Simulation summary

Crystal & Symmetry & System & Method & Remark & Result & observed \\
\hline
Rb2K2CdP2 & R-3m & (11-20) surface, 5.8 Å film & HSE06 hybrid DFT & - & calculated smallest direct gap 0.964 eV & - \\
LiKO & Cmce & (001) surface, d_slab = 12.8 Å & DFT-LDA & - & calculated smallest direct gap 1.965 eV & - \\
Ca4GeS5 & I4 & - & DFT (PBEsol) & - & calculated smallest direct gap 2.329 eV & - \\
GeSi2O6 & C2/c & - & r2SCAN meta-GGA & - & calculated smallest direct gap 5.553 eV & - \\
GaAlS2Se & Cm & (010) surface, 5.6 Å film & HISS & doubtful: the cells may differ in a second way, such as a distortion that only some of them made, so their differences needn't come from the stated change & calculated smallest direct gap 3.633 eV & - \\
CuInTe2 & Pmn21 & (100) surface, 4.4 Å film & HSE06 hybrid DFT & - & calculated smallest direct gap 1.479 eV & bulk CuInTe2 (I-42d): band gap 0.93 eV (polycrystal, 295 K, diffuse reflectance) \\
CeYbSe3 & Cmcm & (100) surface, d_slab = 4.0 Å & HSE06 hybrid DFT & - & calculated smallest direct gap 0.689 eV & - \\
SrTe2 & I4/mcm & (100) surface, 10.4 Å film & WC & - & calculated smallest direct gap 1.192 eV & - \\
corundum-type In2O3 & R-3c & (0001) surface, d_slab = 4.9 Å & r2SCAN meta-GGA & - & calculated smallest direct gap 1.632 eV & bulk In2O3 (cubic bixbyite, Ia-3): band gap 2.9 eV \\
Mg2CaS3 & Immm & (010) surface, d_slab = 13.5 Å & SCAN+rVV10 & - & calculated smallest direct gap 3.700 eV & - \\
ordered AlP0.5Sb0.5 & I-42d & - & HSE12 & - & calculated smallest direct gap 2.012 eV & - \\
Cd2MgO3 & Cmc2_1 & - & HSE06 hybrid DFT & - & calculated smallest direct gap 2.259 eV & - \\
CsRhSe2 & R3m & (11-20) surface, 7.8 Å film & DFT (PBEsol) & - & calculated smallest direct gap 0.451 eV & - \\
ordered Hg0.5Zn0.5O & R-3m & (11-20) surface, d_slab = 9.6 Å & r2SCAN+D4 & - & calculated smallest direct gap 1.447 eV & - \\
Cs2LiIrBr6 & P-3m1 & (11-20) surface, 11.2 Å film & HSE06 hybrid DFT & - & calculated smallest direct gap 2.896 eV & - \\
ordered Hg0.5Zn0.5Te & I-42d & (110) surface, d_slab = 8.9 Å & DFT (PBEsol) & - & calculated smallest direct gap 1.141 eV & - \\
Zn2Cd2Se3Te & R3m & (11-20) surface, d_slab = 10.5 Å & HISS+SOC & - & calculated smallest direct gap 2.258 eV & - \\
In4P2AsSb & P3m1 & (11-20) surface, 4.3 Å film & HISS & - & calculated smallest direct gap 2.569 eV & - \\
wurtzite MgS & - & (11-20) surface, d_slab = 14.1 Å & r2SCAN+D4 & - & calculated smallest direct gap 4.121 eV & - \\
Hg2Cd3S4Te & Imm2 & (010) surface, d_slab = 8.5 Å & HSE06 hybrid DFT & - & calculated smallest direct gap 1.253 eV & - \\
CsHSe & R3m & - & HSE06 hybrid DFT & - & calculated smallest direct gap 3.742 eV; orientationally averaged effective hole mass (harmonic average) 0.890 m_e & - \\
AgSbS & Pnma & (100) surface, d_slab = 18.5 Å & HSE12s+SOC & - & calculated smallest direct gap 1.238 eV & - \\
InCd2NaS4 & I-42m & (100) surface, d_slab = 15.1 Å & HSE06 hybrid DFT & - & calculated smallest direct gap 2.232 eV & - \\
Lu2O2Se & P-3m1 & (11-20) surface, d_slab = 3.7 Å & HSE12 & - & calculated smallest direct gap 3.472 eV & - \\
SnPbMgSe3 & P3m1 & - & HISS & - & calculated smallest direct gap 0.832 eV & - \\
HgTl2Se2 & Pbam & - & HSE06 hybrid DFT & - & calculated smallest direct gap 1.609 eV & - \\
SnSi2Ge3 & C2/m & (100) surface, d_slab = 17.2 Å, hydrogen termination & HSEsol & - & calculated smallest direct gap 1.092 eV & - \\
Mg2SeI2 & P-3m1 & nanosheet, thickness of 2 layers & DFT-LDA & - & calculated smallest direct gap 2.819 eV & - \\
Al2In3P4As & Imm2 & (010) surface, d_slab = 6.1 Å & DFT (PBEsol) & - & calculated smallest direct gap 0.698 eV & - \\
ZnPbSeTe & P3m1 & - & HSE06+D3 & - & calculated smallest direct gap 0.806 eV; orientationally averaged effective hole mass (harmonic average) 0.471 m_e & - \\
ZnCd4Se2Te3 & Imm2 & - & HSE06 hybrid DFT & - & calculated smallest direct gap 1.373 eV & - \\
ScTiTaO6 & P42nm & (100) surface, 4.7 Å film & GAM & - & calculated smallest direct gap 3.326 eV & - \\